Computed values

The (11-20) surface of SrZrTeO6 in P312 (against: InP) was studied in DFT (r2SCAN), where its ionisation energy I at the semilocal level equals 7.64 eV, its semilocal electron affinity χ = E_vac − EC equals 4.18 eV, its E_CBM − E_CBM(InP) at the semi-local DFT level equals 0.16 eV, its hole barrier ΔEv from InP with a semi-local functional equals 2.27 eV and its barrier height min(Φe, Φh) from InP at the semi-local DFT level equals 0.16 eV. Within DFT (r2SCAN), a dilute solid solution of gold in MnCo8 in I4/mmm, #139 is found to have an E_sol(Au) of 0.57 eV, an Au solution enthalpy at saturation of 0.81 eV and an Au impurity relaxation volume Ω_rel of 4.0 Å3. Ti2ZnGa in P4/mmm, #123 was studied in DFT (r2SCAN), where its mass density equals 6.17 g cm⁻³, its energy above the lowest-energy combination of other phases equals 11 meV atom⁻¹, its cohesive energy per atom equals 3.84 eV/atom and its total density of states (TDOS) at EF equals 0.29 per eV per atom. Ba2IrO3 in Immm was studied in DFT (r2SCAN), where its shear modulus μ equals 52 GPa and its E-modulus equals 134 GPa. Within r2SCAN+rVV10, Ag4Zn3 in I4/mmm, #139 is found to have a ΔEf of -0.03 eV/atom. Al2BiP in P-4m2, #115 was studied in DFT (r2SCAN), where its ΔEf equals -0.26 eV/atom. Li6Hg2O in Fm-3m, #225 was studied in DFT (r2SCAN), where its mass density equals 5.43 g cm⁻³, its energy above the lowest-energy combination of other phases equals 55 meV atom⁻¹, its cohesive energy per atom equals 2.29 eV/atom and its total density of states (TDOS) at EF equals 0.28 per eV per atom. Within the study of a defect (r2SCAN, against HSE06's band edges), H at an interstitial site in lithium aluminum chloride (LiAlCl4) in P2_1/c, #14 is found to have a defect formation energy for a midgap Fermi level, minimized over the allowed atomic chemical potentials of 2.34 eV. Within DFT (r2SCAN), a neutral missing O atom in HgZn3O4 in Pmn2_1, #31 (oxygen-rich environment) is found to have an E_form of 2.36 eV. A (10-14) slab of GeAs4Te7 in P-3m1, #164 was studied in r2SCAN+D4, where its γ_surf equals 0.33 J m-2. Ca3CuAg in P2_1/m, #11 was studied in r2SCAN+rVV10, where its bulk elastic modulus equals 33 GPa. LiBaN in Pnma was studied in a fit to the RPA's screening (on r2SCAN's bands), where its range-separation parameter of the model dielectric function equals 1.21 Å⁻¹. A (101) slab of NbReSi in Pnma, #62 was studied in DFT (r2SCAN), where its work function equals 4.43 eV. CdBeTe2 in I-42d, #122 was studied in DD-RSH-CAM with spin-orbit coupling, where its calculated energy band gap equals 2.73 eV. Within DFT (r2SCAN), a (112) slab of LaNiIn4 in Cmcm, #63 (remark: on (112), S next to La and Ni, H to La) is found to have a r2SCAN H2S* dissociation barrier of 0.35 eV and a H2S dissociation TS energy (r2SCAN) of -0.593 eV. Within DFT (r2SCAN), AgSi31 in Cm, #8 is found to have a net magnetic moment μ of 0.00 μB per atom. Within DFT (r2SCAN), Si2BP in I2_12_12_1, #24 is found to have a mass density of 2.65 g cm⁻³, an energy above the lowest-energy combination of other phases of 136 meV atom⁻¹ and a cohesive energy per atom of 4.83 eV/atom. TiTeSe in P3m1, #156 was studied in r2SCAN+D4, where its volume equals 25.1 Å³/atom. orthorhombic Bi2Se3 in Pnma was studied in hybrid DFT (HSE06), where its calculated minimum direct energy gap equals 1.53 eV and its calculated SOC-corrected band gap equals 0.99 eV. As measured, Bi2Se3 (R-3m) has an optical gap of 0.29 eV (295 K, onset of interband absorption in infrared transmittance). As measured, Bi2Se3 (tetradymite, R-3m) has a band gap of 0.27 eV (298 K). VCr2AlB4 in Pmmm, #47 was studied in DFT (PBEsol), where its net magnetic moment μ equals 0.00 μB per atom. Within r2SCAN+rVV10, LiH9C5O2 in P2_1/c, #14 is found to have a bulk elastic modulus of 13 GPa. zinc-blende indium(III) phosphide in F-43m, #216 was studied in DFT (r2SCAN), where its high-frequency dielectric constant ε∞ (r2SCAN) equals 9.73. In the lab, it shows an electronic permittivity of 9.61. CaPr2Te4 in I-42d was studied in the Wannier-Mott model (on r2SCAN's masses and permittivity) (remark: by the Wannier-Mott model; 4f levels left out), where its calculated excitonic binding energy entering the optical bandgap equals 0.03 eV. MnNiBi in F-43m was studied in DFT (r2SCAN) (remark: another defect is cheaper), where its minimum anti-site pair energy equals 1.94 eV. Mg4Al6O12S in I-43m, #217 was studied in DFT (r2SCAN), where its net magnetic moment μ equals 0.00 μB per atom. Ti7NbS24 in Cm, #8 was studied in r2SCAN+rVV10 (remark: the magnetic order is undecided), where its highest magnetic moment on any atom equals 0.26 μB, its μ_0M_s equals 0.01 T and its min(E_non-FM) − EFM equals -5 meV per magnetic atom. LaCuSi in P6_3/mmc, #194 was studied in DFT (PBEsol), where its net magnetic moment μ equals 0.00 μB per atom. RaSe2S in P-42_1m, #113 was studied in r2SCAN+rVV10, where its net magnetic moment μ equals 0.00 μB per atom. Within DFT (r2SCAN), B2 MnNi in Pm-3m, #221 is found to have a net magnetic moment μ of 2.41 μB per atom. Within r2SCAN+rVV10, BaGa2Se4 in Cccm, #66 is found to have a shear modulus μ of 18 GPa and an E-modulus of 46 GPa. ruthenium monoboride (RuB) in P-6m2, #187 was studied in r2SCAN+rVV10, where its net magnetic moment μ equals 0.00 μB per atom. Within DFT (r2SCAN), the (10-12) surface of LiNi6Si4 in P-6m2 (no spin) is found to have a γ_surf of 1.75 J m-2.